{"compound": "Ba2WO5", "space_group": "Pnma", "method": "DFT-PBEsol", "calculated energy band gap [eV]": 2.7, "experimental value": "band gap = 3.9 eV (powder, UV-vis diffuse reflectance)"}
{"compound": "MgInAlO4", "space_group": "R3m", "system": "-1% uniaxial strain along [1-100]", "method": "DFT-r2SCAN", "cell volume per atom [Å3/atom]": 11}
{"compound": "Ag3Co3Fe2", "space_group": "Pmmm", "method": "EAM (force field)", "remark": "without LO-TO splitting", "top zone-centre optical mode [cm^-1]": 243}
{"compound": "ScYB2O6", "space_group": "R-3", "system": "+2% biaxial strain in the (0001) plane", "method": "DFT-r2SCAN", "cell volume per atom [Å3/atom]": 11}